When ordered Sn0.3Ge0.3Si0.4 [Cm] is calculated with DFT (PBE), the calculated energy of the lowest unoccupied state relative to the highest occupied state is 0.028 eV. When a nanosheet of PAsO4 [Pnma] (2-layer slab) is calculated with PBE+D3(BJ), the electron affinity χ is 4.56 eV. We ran PET-OMat-S (machine-learned potential) on ScInGaN3(11-20) surface [P3m1] (7.9 Å thick) and found that its surface energy is 1.76 J m-2. We ran PET-OMat-S (machine-learned potential) on substitutional yttrium on the barium site (Y_Ba) in Ba3Ac [P6_3/mmc] (1 of 18 replaced) and found that its energy of substitution is 0.48 eV. We ran DFT (PBE) on a neutral silicon monovacancy (V_Si) (site 2 of 2) in GdScSi2 [Amm2] (28-atom simulation cell) and found that its maximum host-atom displacement is 0.235 Å. We ran DFT (PBE) on a neutral ruthenium monovacancy (V_Ru) in B2 TiRu [Pm-3m] (Ru-rich environment, 32 atoms per supercell) and found that its ΔE_f is 2.71 eV. When MgZn2S2Se(11-20) surface [P3m1] (4.0 Å thick) is calculated with HSE06@PBE, the calculated minimum vertical band gap is 3.793 eV. We ran r2SCAN+D3(BJ) on 1T'-molybdenum ditelluride and found that its formation energy per atom is -0.29 eV per atom. In experiments on it, the formation enthalpy is -84 kJ/mol (powder, 298.15 K, quoted from O'Hare and Hope). When a nanosheet of GaAlO3 [R3m] (3-layer slab) is calculated with LDA+SOC (remark: doubtful), the work function Φ is 8.66 eV. We ran PW91 on Cd6TeSSe4 [Cm] (remark: doubtful: it includes the strain energy of another functional's geometry) and found that its mixing energy relative to Cd3SSe2 and Cd3TeSe2 in the Cmc21 structure is 2.945 meV per atom. When rocksalt titanium nitride is calculated with DFT (PBEsol), the density of states within about 0.2 eV of the Fermi energy is 0.403 states/eV per atom and the Fermi velocity averaged over the Fermi surface is 7.320 10⁵ m/s. When the (001) surface of ZrSi2 [Fddd] (4.5 Å film) is calculated with RPBE, the work function Φ is 3.48 eV. In the lab, ZrSi2 (Cmcm) shows a work function of 3.95 eV. We ran DFT (PBE) on In2AlNAs2 [Imm2] and found that its calculated energy gap is 0.00 eV. We ran DFT-LDA on a nanosheet of alpha-germanium selenide [Pnma] (1 monolayer) and found that its ionization potential (IP) is 4.38 eV. Experiment gives GeSe (orthorhombic (GeS-type, Pnma)) an ionisation energy of 5.47 eV (photoemission). When CsO3Cl(100) surface [Pmn2_1] (16.4 Å thick) is calculated with HSE06@PBE, the electron affinity χ is 0.81 eV. When Th2S3-type titanium(III) oxide(100) surface (11.8 Å thick) is calculated with DFT (PBE), the work function Φ is 4.55 eV. As measured, Ti2O3 (R-3c) has a work function of 3.9 eV (single crystal, (10-12) face, UHV cleaved).